First-principles data

BLYP gives tetragonal magnesium cadmium zinc sulfide (MgCdZn₂S₄) (space group I4̄2m) a V/N of 23 A^3/atom.
DFT-PBEsol predicts that tetragonal Sc-Mg-Au compound ScMgAu₂ (space group P4/mmm) has a V/N of 18 A^3/atom.
DFT-r2SCAN gives orthorhombic manganous oxide (space group Cmc2₁) a V/N of 13 A^3/atom. In the lab, MnO (Fm-3m) shows a volume of 10.98 Å³/atom (diffraction).
r²SCAN+SOC predicts that triclinic TlTeS (space group P1) has a V/N of 32 A^3/atom.
DFT-r2SCAN predicts that Zr3Ge (space group Pm-3m) has a V/N of 20 A^3/atom.
DFT-PBEsol predicts that orthorhombic ordered In₀.₂₅Ga₀.₇₅N (space group Pmm2) (at 8 GPa) has a V/N of 12 A^3/atom.
r²SCAN+D3(BJ) gives monoclinic tin chloride (SnCl₃) (space group C2/m) (at 2 GPa) (remark: doubtful: the cells may differ in a second way, such as a distortion that only some of them made, so their differences needn't come from the stated change) a V/N of 28 A^3/atom.
PET-OMat-S (machine-learned potential) predicts that tetragonal manganese cadmium silicide (Mn₂CdSi) (space group P4/mmm) has a V/N of 14 A^3/atom.
DFT-PBEsol gives tetragonal beryllium zinc mercury telluride (BeZn₂HgTe₄) (space group P4̄2m) a V/N of 28 A^3/atom.
SOGGA predicts that monoclinic Sn₅GeSi₃C (space group Cm) (-3% biaxial strain in the (001) plane) has a V/N of 24 A^3/atom.
DFT-HSE06 gives orthorhombic MgZn₂SSe₂ (space group Immm) a V/N of 19 A^3/atom.
PBEsol+D3(BJ) predicts that RbMgInBr6 (space group P312) has a V/N of 33 A^3/atom.